DFT results

* ferberite (FeWO₄), (0 0 1) face, d_slab = 4.9 Å: r2SCAN total magnetic moment per atom 0.67 Bohr magnetons per atom
* palmierite-type Sr₃V₂O₈, In-on-Sr substitution (In_Sr) (10-fold site), 16.7% In substitution: AM05+U (remark: doubtful) calculated widest band gap in the vicinity of the Fermi level 1.616 eV; vs experimental value: undoped Sr3V2O8 (R-3m): band gap = 3.45 eV (powder, 295 K, UV-visible diffuse reflectance)
* orthorhombic C2 Si1 Ti1 (Pmc2₁): HSE06 calculated min. direct gap 1.528 eV
* CaPtPdAl2 (P4/nmm): r2SCAN electronic density of states near the Fermi level (within about 0.4 eV) 0.459 states/eV per atom
* MgTaGe, (001) film, about 14 Å thick (on the ordered crystal's own axes), with In for the outermost Mg: PBEsol electronic density of states near the Fermi level (within about 0.2 eV) 0.572 states/eV per atom
* CdCN2 (R-3m), (11-20) surface, 15.9 Å film: HSE06 ionization energy 5.55 eV
* tetragonal Cr1 Nb1 Ru1 Ta1 (P4mm), (1 1 0) face, d_slab = 6.6 Å: PBEsol total magnetic moment per atom 0.24 Bohr magnetons per atom
* hexagonal TaB₂, P-on-B substitution (P_B), sublattice concentration 1/16: AM05 (remark: doubtful: it includes the strain energy of another functional's geometry) ΔE_sub 3.86 eV
* orthorhombic As1 Ca2 Mg1 P1 (Cmc2₁), (1 1 0) face, d_slab = 12.2 Å: HSE06 calculated band gap Eg 1.44 eV
* hexagonal Al1 C1 Ta1 Zr1 (P6₃mc), (10-10) face, d_slab = 5.5 Å: HSE06 (remark: doubtful: it includes the strain energy of another functional's geometry) E_surf 2.60 J/m^2
* orthorhombic Sn1 Ti2 Zn5 (Pbam), Mo-on-Ti substitution (Mo_Ti), sublattice concentration 1/8: PBEsol ΔE_sub 0.98 eV
* trigonal Ag4 Cu1 In1 (P3m1), (11-20) face, d_slab = 8.8 Å: HSE06 calculated band gap Eg 0.00 eV
* PtNiGe (P4/nmm): PET-OMat-S (machine-learned potential) average volume per atom 13.9 Å³/atom
* orthorhombic La1 Si3 Sr1 (Cmcm), neutral vacancy on the Si sublattice (V_Si) (site 2 of 3), pure-element reservoirs, 30-atom supercell: OFR2 (remark: doubtful: it includes the strain energy of another functional's geometry) E_f 0.11 eV
* orthorhombic Au1 Ca2 N1 (Cmcm), (1 1 0) face, d_slab = 6.8 Å: LDA ionization energy 2.82 eV
* triclinic Ge1 Si11 Sn2 (P1), In-on-Sn substitution (In_Sn) (next to 2 Si and 2 Sn), sublattice concentration 1/4: GFN1-xTB (tight binding) electronic density of states near the Fermi level (within about 0.4 eV) 0.098 states/eV per atom
* tetragonal Ag1 Pd9 Zn2 (P4/mmm), neutral Ag antisite on the Pd site (Ag_Pd) (site 2 of 4), 48 atoms per supercell: PBEsol electronic density of states near the Fermi level (within about 0.4 eV) 0.842 states/eV per atom
* hexagonal Ir3 Y2 Zr1 (P6₃/mmc): PET-OMat-S (machine-learned potential) lowest zone-center optical phonon frequency (negative if imaginary) 62.11 cm-1
* monoclinic O4 Si1 Ti1 (P2₁/c): MACE-MPA-0 (machine-learned potential) ΔHf -2.93 eV per atom
* tetragonal Co1 Fe9 Pt2 (P4/mmm): PBEsol+DMFT maximum long-time d-shell magnetic moment in the paramagnetic phase 2.340 Bohr magnetons, largest instantaneous d-electron local moment 2.639 Bohr magnetons
* tetragonal Fe1 Ta6 V1 (I4/mmm), neutral Ta antisite on the Fe site (Ta_Fe), 32 atoms per supercell: MS1 electronic density of states near the Fermi level (within about 0.4 eV) 1.075 states/eV per atom
* NaTaBr6 (C2/m), sheet, 1 layer: rVV10 (remark: doubtful) CBM effective mass 1.55 m₀
* tetragonal Rh1 Ru1 Si2 Sr1 (I-4m2): r2SCAN electronic density of states near the Fermi level (within about 0.2 eV) 0.416 states/eV per atom
* AgBSe2, (110) film, about 8 Å thick (on the ordered crystal's own axes): HSE06 CBM depth below vacuum 3.49 eV
* monoclinic Co3 Ni2 O8 (C2/m), neutral vacancy on the Ni sublattice (V_Ni), pure-element reservoirs, 26-atom supercell: r2SCAN (remark: doubtful) E_f 4.05 eV
* tetragonal Hf1 O6 Sr2 Zr1 (P4/m): SevenNet-0 (machine-learned potential) ΔHf -3.34 eV per atom
* rhombohedral In4 Rh3 (R-3m), (0001) face, d_slab = 14.5 Å: LDA (VWN) (remark: doubtful: it includes the strain energy of another functional's geometry) E_surf 1.20 J/m^2
* orthorhombic Ba2 Cd1 S3 (Pnma), Sc-on-Ba substitution (Sc_Ba) (10-fold site), sublattice concentration 1/16: r2SCAN+D3(BJ) ΔE_sub 2.68 eV
* hexagonal Bi1 Cl1 Te1 (P6₃mc), freestanding sheet, 3-layer: LDA calculated band gap Eg 0.21 eV; vs experimental value: bulk Bi1 Cl1 Te1 (polar hexagonal layered, P63mc): band gap = 0.7 eV (optical spectroscopy)
* Sr2AuBiO6 (C2/m): HSE06 calculated widest band gap in the vicinity of the Fermi level 3.076 eV, calculated occupied-unoccupied gap 3.076 eV
* tetragonal B2 Ta2 W1 (P4/mbm), (1 0 0) face, d_slab = 15.2 Å: r2SCAN+SOC workfunction 4.29 eV
* cubic H1 N1 Zr1 (F-43m), (1 1 0) face, d_slab = 8.8 Å: HSE06 CBM depth below vacuum 2.60 eV